LiBaAlF6 (P21/c): theory against experiment

Volume. Measurements give 12.84 Å³/atom (296 K, diffraction). Calculations give 12.78 Å³/atom with DFT (r2SCAN).